Calculated properties

Within phonons alone in r²SCAN, at 300 K, Nd5Bi4Te (space group I4/m) is found to have a mean free path of electrons at 300 K of 13.3 nm.
MgHg3Te4 (magnesium mercury telluride) (space group No. 215) was studied in r²SCAN, of the electrons alone, at long wavelengths, where its birefringence equals 0.000 and its refractive index equals 3.271.
Ti3NbC (space group C2/m) was studied in r²SCAN, where its phonon-limited resistivity at 300 K along the best direction in r2SCAN, with any correction for spin-orbit coupling equals 102.33 μΩ cm.
Within Boltzmann equation in r²SCAN, with Al's mass set to 114.8, CuAu-I InAlAs2 (temperature: 300, mass of: Al, mass: 114.8) is found to have a share of the lattice thermal conductivity that is tunnelling between modes at 300 K by the Boltzmann equation in r2SCAN, with one element's mass changed of 0.21 %, a share of the heat-carrying phonons' scattering that is by four-phonon collisions at 300 K by the Boltzmann equation in r2SCAN, with one element's mass changed of 12.3 %, a free path beyond which half of the heat is carried at 300 K by the Boltzmann equation in r2SCAN, with one element's mass changed of 424.8 nm, a lattice thermal conductivity along a at 300 K by the Boltzmann equation in r2SCAN, with one element's mass changed of 28.30 W/(m K), a lattice thermal conductivity along b at 300 K by the Boltzmann equation in r2SCAN, with one element's mass changed of 28.30 W/(m K) and a lattice thermal conductivity along c at 300 K by the Boltzmann equation in r2SCAN, with one element's mass changed of 25.41 W/(m K).
intermetallic Na3In2Sn (space group No. 141) was studied in r²SCAN, where its volume equals 25.5 Å³/atom.
The (010) facet of protoenstatite (magnesium metasilicate) was studied in r²SCAN, where its surface energy equals 1.26 J/m2.
Within r²SCAN+rVV10, SrBi2 (space group P21/m) is found to have a density of 8.28 g/cm³, an energy above competing phases of -13 meV/atom, a cohesive energy of 3.07 eV/atom and a states at Fermi level of 0.23 per eV per atom.
Lu6Ge4O17 (space group P2/c) was studied in HSE, where its net moment equals 0.00 μB/atom.
Zr2PtSi2 (space group Immm) was studied in r²SCAN, where its mean ε2 of the transitions between bands from 800 to 2500 nm equals 26.3, its mean absorption of a small sphere in water from 700 to 1350 nm equals 5.9 μm² per μm³ and its mean absorption of a small sphere in water from 400 to 700 nm equals 14.7 μm² per μm³.
Within HSE, BaZnGeSe4 (space group No. 40) is found to have a lattice thermal conductivity in its best direction at 300 K by the Boltzmann equation in HSE06 of 2.51 W/(m K).
Within r²SCAN, ZnGa2GeN4 (space group No. 121) is found to have a static permittivity of 10.0.
MgTeO4 (space group No. 13) was studied in G0W0 with spin-orbit coupling, where its theoretical band gap equals 4.64 eV.
Within r²SCAN+rVV10, Ag2GeTeS2 (space group No. 36) is found to have a volume of 24.8 Å³/atom.
Within r²SCAN+rVV10, BiIn2Se3 (bismuth indium selenide) (space group No. 71) is found to have a bulk modulus of 52 GPa.
Tl2Hg3Te4 (space group C2/c) was studied in HSE, where its theoretical least direct gap equals 1.31 eV. Measurements on it find an optical gap of 0.9 eV (at an unstated temperature).
grossular (Ca3Al2Si3O12) was studied in r²SCAN, where its volume equals 10.4 Å³/atom. Measurements on it find a volume of 10.39 Å³/atom (diffraction).